DFT results

| Crystal | Symmetry | System | Method | Remark | Result | measured |
|---|---|---|---|---|---|---|
| Sc2SrO4 | Cmcm, #63 | neutral vacancy on the O sublattice (V_O) (next to 4 Sc), simulation box of 42 atoms | HSE06 | - | computed widest gap near the Fermi level 2.814 eV; computed gap between filled and empty levels 1.244 eV | - |
| In3Al2AsSb4 | I-4m2 | S substituting for As, 1 in 5 | HSE06 | - | computed widest gap near the Fermi level 0.504 eV; computed gap between filled and empty levels 0.000 eV | - |
| RbLiCl2 | P4/nmm | Br substituting for Cl (4-fold site), 12.5% Br | HISS | - | computed widest gap near the Fermi level 6.210 eV; computed gap between filled and empty levels 6.210 eV | - |
| Sr2HFCl2 | P-4m2 | S substituting for Cl, 1 in 16 | PBE0 | - | computed widest gap near the Fermi level 3.528 eV; computed gap between filled and empty levels 2.345 eV; net spin moment of the cell 1 μB; largest spin moment on one atom 0.738 μB | - |
| antiferrodistortive TiSrO3 | - | - | HISS | - | computed widest gap near the Fermi level 4.138 eV; computed gap between filled and empty levels 4.138 eV | band gap = 3.26 eV (perovskite, single crystal, 3 K, optical absorption) |
| IrKS2 | R-3m, #166 | - | HSE06 | - | computed widest gap near the Fermi level 2.317 eV; computed gap between filled and empty levels 2.317 eV | - |
| Cd3STe2 | P3m1, #156 | - | OFR2 | - | computed widest gap near the Fermi level 0.320 eV; computed gap between filled and empty levels 0.320 eV | - |
| AlAg2BSe4 | I-4, #82 | P replacing Se (P_Se), sublattice concentration 1/16 | LDA | - | computed widest gap near the Fermi level 1.062 eV; computed gap between filled and empty levels 0.000 eV | - |
| Ti5HfN4O6 | Cm, #8 | Zr replacing Ti (Zr_Ti) (site 2 of 5), sublattice concentration 1/15 | r²SCAN | - | computed widest gap near the Fermi level 2.056 eV; computed gap between filled and empty levels 2.056 eV | - |
| Y2RbCsSe4 | P-6m2, #187 | - | HSE06 | - | computed widest gap near the Fermi level 2.789 eV; computed gap between filled and empty levels 2.789 eV | - |
| spinel Ni2GeO4 | - | Se replacing Ge (Se_Ge), sublattice concentration 1/8 | HSE06 | - | computed widest gap near the Fermi level 2.746 eV; computed gap between filled and empty levels 2.746 eV; net spin moment of the cell 32 μB; largest spin moment on one atom 1.742 μB | - |
| Ga2TeS | - | Zn replacing Ga (Zn_Ga) (next to 1 Ga, 1 S and 2 Te) in a sheet, sublattice concentration 1/16 | r2SCAN+D4 | - | computed widest gap near the Fermi level 1.069 eV; computed gap between filled and empty levels 0.318 eV | - |
| Rb2TeO4 | I4/mmm, #139 | - | HSE06 | - | computed widest gap near the Fermi level 2.973 eV; computed gap between filled and empty levels 2.973 eV | - |
| LiCO2 | P21/c, #14 | N replacing C (N_C), sublattice concentration 1/8 | DD-RSH-CAM | doubtful | computed widest gap near the Fermi level 6.087 eV | - |
| MgHfTi2O7 | C2 | neutral Ti interstitial, 33-atom cell | PBEsol | doubtful: two programs disagree under PBEsol | computed widest gap near the Fermi level 3.108 eV | - |
| In8Sr4O15N | Pm, #6 | - | HSE06 | - | computed widest gap near the Fermi level 2.236 eV; computed gap between filled and empty levels 2.236 eV; largest spin moment on one atom 0.758 μB | - |
| Rb2MgCl2I2 | I4/mmm | Br substituting for I, 1 in 10 | r2SCAN+D3(BJ) | - | computed widest gap near the Fermi level 4.340 eV; computed gap between filled and empty levels 4.340 eV | - |
| Zn2HgMgS4 | I-42m, #121 | P replacing S (P_S), sublattice concentration 1/16 | optB88-vdW | - | computed widest gap near the Fermi level 1.443 eV; computed gap between filled and empty levels 0.000 eV | - |
| cubic BaF2 | Fm-3m | neutral Ba interstitial, 24-atom cell | HSE06 | - | computed widest gap near the Fermi level 7.299 eV; computed gap between filled and empty levels 1.074 eV | undoped BaF2 (Fm-3m): band gap = 10.5 eV |
| In4N2PAs | P-42m, #111 | neutral vacancy on the As sublattice (V_As), simulation box of 32 atoms | HSE06 | - | computed widest gap near the Fermi level 0.252 eV; computed gap between filled and empty levels 0.000 eV | - |
| Pb2K2O3 | I213, #199 | Ga replacing Pb (Ga_Pb), sublattice concentration 1/8 | HSE06 | - | computed widest gap near the Fermi level 0.867 eV; computed gap between filled and empty levels 0.000 eV | - |
| AgInGa4Te8 | C2 | As substituting for Te (site 1 of 4), 12.5% As | HSE06 | - | computed widest gap near the Fermi level 1.069 eV; computed gap between filled and empty levels 0.000 eV | - |
| LaTaN2O | Pmc21 | - | HSE06 | - | computed widest gap near the Fermi level 2.170 eV; computed gap between filled and empty levels 2.170 eV | LaTaN2O (perovskite): optical gap = 2.0 eV (powder, from absorption onset wavelength, diffuse reflectance) |
| ZnAg2GeTe4 | I-4, #82 | Si replacing Ge (Si_Ge), sublattice concentration 1/4 | HSE06 | - | computed widest gap near the Fermi level 1.028 eV; computed gap between filled and empty levels 1.028 eV | - |
| Zn4Cd2S3Se3 | P3m1, #156 | - | PBEsol+U | - | computed widest gap near the Fermi level 0.719 eV; computed gap between filled and empty levels 0.719 eV | - |
| α-AgGaO2 | R-3m | Mo substituting for Ga, 1 in 7 | HSE06 | - | computed widest gap near the Fermi level 1.108 eV; computed gap between filled and empty levels 0.727 eV; net spin moment of the cell 3 μB; largest spin moment on one atom 2.515 μB | undoped AgGaO2 (3-layer polytype, R-3m): band gap = 2.5 eV (powder, diffuse reflectance) |
| AgScNa2F6 | R3, #146 | neutral Ag antisite on the Na site (Ag_Na) (site 1 of 2), simulation box of 30 atoms | GW (G0W0 from HSE06) | - | computed widest gap near the Fermi level 6.578 eV; computed gap between filled and empty levels 6.578 eV | - |
| Hf3S5Te | P31m | - | HSE06+D3(BJ) | - | computed widest gap near the Fermi level 1.503 eV; computed gap between filled and empty levels 1.503 eV | - |
| HfTiN2O | I4mm | Zr substituting for Ti, 1 in 5 | PBEsol | - | computed widest gap near the Fermi level 1.080 eV; computed gap between filled and empty levels 1.080 eV | - |
| Ge5Si3 | Amm2 | neutral Si-on-Ge antisite (site 3 of 4), 48-atom cell | evGW0@r2SCAN | - | computed widest gap near the Fermi level 0.726 eV; computed gap between filled and empty levels 0.726 eV | - |
| TaLaBa2O6 | R-3, #148 | Hf replacing Ba (Hf_Ba), 25% Hf-doped | GW (G0W0 from r2SCAN) | - | computed widest gap near the Fermi level 3.244 eV; computed gap between filled and empty levels 1.264 eV | - |
| K4H4Se2Mo5O23 | C2, #5 | - | LDA | - | computed widest gap near the Fermi level 2.772 eV; computed gap between filled and empty levels 2.772 eV | - |